TiGeO<sub>4</sub> (F-43m, cubic) by PBEsol+U → computed band gap 4.39 eV
wurtzite indium phosphide by hybrid DFT (HSE06) → computed band gap 1.28 eV [measured: InP (P63mc): band gap 1.42 eV (nanostructure, 300 K, photoluminescence)]
ScGa<sub>2</sub>AlO<sub>6</sub> (R3, rhombohedral) by BLYP → computed band gap 3.37 eV
WMoO<sub>6</sub>, atomically thin sheet, +1.6% in-plane biaxial strain by DFT-LDA → computed band gap 1.56 eV
CoTiCu<sub>2</sub> (Pmmm, orthorhombic), using the CoNiCu<sub>2</sub> cell parameters by DFT-LDA → computed band gap 0.00 eV
lead tellurite (P2<sub>1</sub>/m, monoclinic), uniaxial [010] strain of -1% by DFT-LDA → computed band gap 2.45 eV
Zn2STe (R3m), +1.6% biaxial strain in the (0001) plane by HSE06@PBE → computed band gap 1.16 eV [measured: unstrained ZnS0.5Te0.5 (alloy): band gap 2.36 eV]
CdZn5O6 (P3m1) by AM05 → computed band gap 0.25 eV
CaZn<sub>3</sub>Se<sub>4</sub> (Amm2, orthorhombic) by mBJ → computed band gap 2.74 eV
germanium dioxide (P3<sub>1</sub>21, trigonal), at 6 GPa by HSEsol → computed band gap 5.50 eV [measured: GeO2 (rutile, P42/mnm) at ambient pressure: optical gap 5.35 eV (direct-allowed transition)]
Ba<sub>2</sub>SbVO<sub>6</sub> (Amm2, orthorhombic), using the Pb<sub>2</sub>SbVO<sub>6</sub> cell parameters by hybrid DFT (HSE06) → computed band gap 3.04 eV
cuprous oxide (Pn-3m, cubic), ε<sub>biax</sub> = +1.2% in the (110) plane by GW (G₀W₀@LDA) → computed band gap 1.33 eV [measured: unstrained Cu2O (Pn-3m): band gap 2.1 eV (298 K)]